First-principles data

ordered Hg$_{0.4}$Zn$_{0.6}$S$_{0.8}$Se$_{0.2}$ (R3m, rhombohedral); BLYP+D3(BJ); calculated band gap: 0.44 eV
Ta$_{4}$FeCo (I422, tetragonal), shear strain of +4.5% between the [110] and [001] directions; hybrid DFT (HSE06); calculated band gap: 0.00 eV
Ta$_{3}$Nb$_{2}$W (Cmmm, orthorhombic); MS1; calculated band gap: 0.00 eV
GeAs2 (Pa-3), on the lattice of SiAs2; rSCAN; calculated band gap: 0.00 eV; vs experiment: unstrained GeAs2 (orthorhombic GeAs2 type, Pbam): band gap = 1.06 eV
ScAgO (P4/nmm), on the lattice of LuAgO; PBEsol+SOC; calculated band gap: 0.00 eV
CrZnAl$_{2}$ (I$\bar{4}$m2, tetragonal), lattice parameters set to WZnAl$_{2}$ values; optPBE-vdW; calculated band gap: 0.00 eV
KNaLiVS$_{4}$ (I$\bar{4}$, tetragonal); hybrid DFT (HSE06); calculated band gap: 2.41 eV
V6Mo (R-3); DFT-LDA; calculated band gap: 0.00 eV
calcium indium oxide (Fd$\bar{3}$m, cubic), biaxial ε$_{∥}$ = -3.6%, (001) plane; DD-RSH-CAM; calculated band gap: 4.99 eV; vs experiment: unstrained CaIn2O4 (orthorhombic, Pnma): band gap = 3.88 eV (powder, diffuse reflectance)
Zr3ZnN (Pm-3m), on the lattice of Ti3ZnN; WC; calculated band gap: 0.00 eV
zinc-blende cadmium(II) telluride; sX-LDA; calculated band gap: 1.18 eV; vs experiment: band gap = 1.5 eV (bulk)
Hg2Zn4S5Se (R3m), +2% biaxial strain in the (0001) plane, other dimensions held; hybrid DFT (HSE06); calculated band gap: 1.50 eV
Li$_{5}$Se (P$\bar{6}$2m, hexagonal); hybrid DFT (HSE06); calculated band gap: 0.00 eV
ScAl$_{5}$N$_{6}$ (P$\bar{4}$m2, tetragonal); hybrid DFT (HSE06); calculated band gap: 3.86 eV
GaAl$_{2}$B$_{2}$N$_{5}$ (Cm, monoclinic), shear strain of +1.8% between the [001] and [010] directions; DFT-LDA; calculated band gap: 2.96 eV
Sn2MnO4 (P42/mbc); DFT (PBEsol) (remark: not the ground state); calculated band gap: 0.00 eV
WCo$_{2}$B$_{4}$ (Immm, orthorhombic); hybrid DFT (HSE06); calculated band gap: 0.00 eV
Y$_{2}$ZrScP$_{2}$ (Immm, orthorhombic), biaxial ε$_{∥}$ = +0.8%, (001) plane; hybrid DFT (HSE06); calculated band gap: 0.00 eV
SnSeTe (P-3m1), on the lattice of PtSeTe; rVV10; calculated band gap: 0.00 eV
Mg3ZrPt4 (Im-3m); DFT-LDA; calculated band gap: 0.00 eV
ScZnAsO (R-3m); r2SCAN+D3(BJ); calculated band gap: 0.42 eV
Pt$_{2}$Ag (P$\bar{3}$m1, trigonal); MS0; calculated band gap: 0.00 eV
MgAl$_{2}$SnO$_{6}$ (R3, rhombohedral); hybrid DFT (HSE06); calculated band gap: 5.16 eV
MgSbO$_{2}$F (P2$_{1}$/m, monoclinic), +1% [001] uniaxial strain; r2SCAN+rVV10; calculated band gap: 3.75 eV
Sc$_{4}$S$_{3}$ (R$\bar{3}$m, rhombohedral); r2SCAN+rVV10; calculated band gap: 0.00 eV
Ge$_{3}$Si$_{11}$ (R3m, rhombohedral); hybrid DFT (HSE06); calculated band gap: 1.09 eV
FeNiP (P4/nmm, tetragonal); LAK (remark: doubtful); calculated band gap: 0.00 eV
beta-trisilicon tetranitride, +1% [0001] uniaxial strain; GFN1-xTB (tight binding); calculated band gap: 4.96 eV; vs experiment: unstrained Si3N4 (amorphous): band gap = 5.0 eV (approximate value)
TiTa$_{3}$Nb$_{2}$C$_{6}$ (P3m1, trigonal); DFT (r2SCAN); calculated band gap: 0.00 eV
ZrMoSe$_{3}$Te (P3m1, trigonal), at 2 GPa; rVV10; calculated band gap: 0.00 eV
ZrRuRhGa (F$\bar{4}$3m, cubic); SCAN; calculated band gap: 0.00 eV
ordered ZnS$_{0.75}$Se$_{0.25}$ (P$\bar{4}$m2, tetragonal), at 16 GPa; hybrid DFT (HSE06); calculated band gap: 3.60 eV